## TiCoNi4Al4 (space group Cm)
PBEsol results
atomic volume: 11.9 Å3/atom

## Ta2W3Si10 (space group C2/m)
PET-OMat-S (machine-learned potential) results
atomic volume: 14.1 Å3/atom

## tetragonal Nb4Si3 (space group #139)
r2SCAN results
atomic volume: 16.0 Å3/atom

## monoclinic GaAl4As4Sb (space group #8)
r2SCAN results
atomic volume: 24.1 Å3/atom

## cubic Hf2MoPd (space group #225)
r2SCAN results
atomic volume: 17.8 Å3/atom

## trigonal V3WAl2C2 (space group #156)
PET-OMAD-S (machine-learned potential) results
atomic volume: 12.1 Å3/atom

## half-Heusler TiNiGe
MACE-MPA-0+D3(BJ) (machine-learned potential) results
atomic volume: 14.6 Å3/atom

## tetragonal BaIn6Al2 (space group #123)
PBEsol results
atomic volume: 25.8 Å3/atom

## rhombohedral CuAlSe2 (space group #160)
PBEsol results
atomic volume: 21.5 Å3/atom
expt.: CuAlSe2 (I-42d): volume 21.54 Å³/atom (diffraction)

## hexagonal NbRu3 (space group #194)
PBEsol results
atomic volume: 14.3 Å3/atom

## orthorhombic Al3B2As5 (space group #44)
GAM results
atomic volume: 19.5 Å3/atom

## triclinic Ru2Ta2C3 (space group #2)
HSE06 results
atomic volume: 11.6 Å3/atom

## trigonal BaCd2N2 (space group #164)
PET-MAD-S 1.6 (machine-learned potential) results
atomic volume: 18.0 Å3/atom

## monoclinic Ir16NiPt (space group #12)
PBEsol results
atomic volume: 13.9 Å3/atom

## β-Si3N4
r2SCAN results
atomic volume: 10.4 Å3/atom
expt.: volume 10.39 Å³/atom (150 K, diffraction)

## tetragonal Sr5Au2O8 (space group #139)
PBEsol results
atomic volume: 14.7 Å3/atom
expt.: Sr5Au2O8 (F222): volume 14.97 Å³/atom (diffraction)

## orthorhombic Cu2SiS3 (space group #44)
HSE06 results
atomic volume: 17.8 Å3/atom

## Ca3Ni7SiGe (space group R3m)
HSE06 results
atomic volume: 15.0 Å3/atom

## K2AgCoH6 (space group P-3m1)
r2SCAN+rVV10 results
atomic volume: 13.4 Å3/atom

## monoclinic Sc2Pb3Ge (space group #6)
PET-MAD-S 1.6 (machine-learned potential) results
atomic volume: 24.1 Å3/atom

## tetragonal Y2Pd5SiGe (space group #99)
r2SCAN results
atomic volume: 17.4 Å3/atom

## cubic GdNi4In (space group #216)
r2SCAN results
atomic volume: 14.4 Å3/atom

## trigonal ZrNb3CN3 (space group #156)
PBEsol results
atomic volume: 10.9 Å3/atom

## monoclinic Sc2Pd3Au4 (space group #12)
HSE12 results
atomic volume: 16.9 Å3/atom

## MnFe3PtNi3 (space group Imm2)
r2SCAN results
atomic volume: 12.2 Å3/atom

## tetragonal TiNi5Cu2 (space group #139)
r2SCAN results
atomic volume: 11.2 Å3/atom

## tetragonal IrPb4 (space group #125)
r2SCAN results
atomic volume: 26.8 Å3/atom

## rhombohedral Bi2C3N6 (space group #167)
HSE06 results
atomic volume: 18.1 Å3/atom

## hexagonal Ba2AgHg3Ga6 (space group #187)
PBEsol results
atomic volume: 22.7 Å3/atom

## monoclinic Cs2KNaAu2As2 (space group #6)
SevenNet-l3i5 (machine-learned potential) results
atomic volume: 35.1 Å3/atom

## orthorhombic Cr4BC (space group #43)
r2SCAN results
atomic volume: 9.0 Å3/atom

## monoclinic Cd4HgS2Se3 (space group #8)
r2SCAN results
atomic volume: 27.6 Å3/atom